At the r²SCAN level, a neutral Zn monovacancy (site 2 of 2) in MgZn₂S₃ (P6₃mc) (36-atom host supercell) shows a calculated width of the largest electronic gap close to EF of 2.543 eV and a calculated energy gap between occupied and unoccupied states of 0.000 eV.

At the DD-RSH-CAM level, P incorporated on the O sublattice in strontium aluminum niobate (Fm3̄m) (on 1 of 24 sublattice sites) (remark: doubtful: the run may have ended in a false, metastable or unconverged electronic or spin state) shows a calculated width of the largest electronic gap close to EF of 2.596 eV, a calculated energy gap between occupied and unoccupied states of 0.000 eV and a largest atomic spin magnetic moment of 0.397 μ_B.

At the r²SCAN level, a neutral As antisite on the Be site in NaLiBe₂As₂ (P3̄m1) (54-atom host supercell) shows a calculated width of the largest electronic gap close to EF of 1.119 eV and a calculated energy gap between occupied and unoccupied states of 0.000 eV.

At the HSE level, a neutral Li interstitial in In3AlN4 (Pmm2) (32-atom cell) shows a calculated width of the largest electronic gap close to EF of 1.121 eV and a calculated energy gap between occupied and unoccupied states of 0.000 eV.

According to GGA-PBEsol, I incorporated on the Se sublattice in Ag₂CdSiS₃Se (Cm) (on 1 of 4 sublattice sites) has a calculated width of the largest electronic gap close to EF of 0.693 eV and a calculated energy gap between occupied and unoccupied states of 0.000 eV.

According to rVV10, a neutral S monovacancy (site 2 of 3) in W₂S₃Te (P2/m) (24-atom host supercell) has a calculated width of the largest electronic gap close to EF of 0.364 eV and a calculated energy gap between occupied and unoccupied states of 0.364 eV.

According to HISS, Bi3SbS2Te4 (P1) has a calculated width of the largest electronic gap close to EF of 0.818 eV and a calculated energy gap between occupied and unoccupied states of 0.818 eV.

At the HSE06+D3(BJ) level, Sn substituting for P in AlPSe3 (C2/m) (1 in 6) shows a calculated width of the largest electronic gap close to EF of 0.900 eV and a calculated energy gap between occupied and unoccupied states of 0.000 eV.

According to HSE12, Y3MnAlPS6 (P1) (far pair) (remark: not the ground state) has a calculated width of the largest electronic gap close to EF of 1.005 eV, a calculated energy gap between occupied and unoccupied states of 1.005 eV, a net spin magnetisation per cell of 8 μ_B and a largest atomic spin magnetic moment of 4.128 μ_B.

According to GGA-PBEsol, Pb incorporated on the Y sublattice (site 2 of 2) in yttrium indate (P6₃cm) (on 1 of 6 sublattice sites) has a calculated width of the largest electronic gap close to EF of 1.060 eV and a calculated energy gap between occupied and unoccupied states of 0.000 eV. Measurements on undoped YInO3 (P63cm) find a band gap of 3.8 eV (powder, diffuse reflectance edge).

At the DSH level, BaCu2O2 (I41/amd) shows a calculated width of the largest electronic gap close to EF of 3.432 eV and a calculated energy gap between occupied and unoccupied states of 3.432 eV.

At the HSE level, S substituting for O (site 2 of 2) in La3BiO6 (R-3) (1 in 24) shows a calculated width of the largest electronic gap close to EF of 3.997 eV and a calculated energy gap between occupied and unoccupied states of 3.997 eV.